DFT results

We ran r2SCAN meta-GGA on NbTiSi2As2 (space group P4mm) and found that its N(E) within ~0.2 eV of EF is 0.295 states/eV per atom, its direction-averaged Drude plasma frequency is 3.598 eV, its ħω_p,ab is 4.126 eV, its intraband plasma energy for polarisation parallel to the c axis is 2.188 eV, its product of resistivity and electron mean free path, averaged over directions is 19.46 10⁻¹⁶ Ω m² and its ab-plane ρ × λ is 14.99 10⁻¹⁶ Ω m². We ran WC on Mg4SrRb (space group F-43m) and found that its V/N is 32.6 Å³/atom. When ScAsSe3 (space group P21/m) is calculated with DFT (PBEsol) (remark: doubtful), the ⟨ε∞⟩ is 15.72 and the directionally averaged long-wavelength refractive index is 3.966. We ran SevenNet-0 (machine-learned potential) on BaIrRhO6 (space group P312) and found that its B0 is 83 GPa. When ordered HfTa0.5Nb0.5C2 (space group Pmm2) is calculated with MACE-MPA-0 (machine-learned potential), the E_f is -0.84 eV per atom. When InAl2GaAsSb3 (space group Pm) is calculated with DFT (PBEsol), the longitudinal sound speed in the polycrystalline material is 4.318 km/s, the polycrystalline shear wave velocity is 2.411 km/s and the Debye temperature from elastic constants is 261.3 K. When BiSbAlS4I (space group Cm) is calculated with SevenNet-l3i5+D3(BJ) (machine-learned potential) (remark: without LO-TO splitting), the highest Γ-point phonon frequency is 354 cm⁻¹. When MoIr2Al (space group P4/mmm) is calculated with r2SCAN meta-GGA, the E_f is -0.68 eV per atom. When TiCu4Te2S2 (space group Fmm2) is calculated with DFT (PBEsol), the arithmetic mean of the Voigt and Reuss shear moduli is 33.30 GPa, the polycrystalline Young's modulus (Hill) is 86.91 GPa, the highest zone-center phonon frequency of the computed cell is 386.3 cm⁻¹, the formation energy referenced to the I-42m phases of Cu4TiS4 and Cu4TiTe4 is 38.95 meV per atom, the Hill-averaged Poisson ratio is 0.305 and the longitudinal sound speed in the polycrystalline material is 4.513 km/s. We ran N12 on SrWO4 (strontium tungstate) (space group R-3m) (remark: without LO-TO splitting) and found that its highest Γ-point phonon frequency is 821 cm⁻¹. Measurements on SrWO4 (I41/a) find a highest zone-centre phonon of 921 cm⁻¹ (room-temperature Raman scattering). We ran r²SCAN+D3(BJ)-ATM on SnMg2Ge2O8 (space group C2/m) and found that its conduction-band effective mass is 0.33 m₀. We ran r²SCAN+rVV10 on AlFeLa2O6 (space group I4/m) ((001) in-plane biaxial strain of +3%) (remark: not the ground state) and found that its net spin moment is 0.50 Bohr magnetons per atom.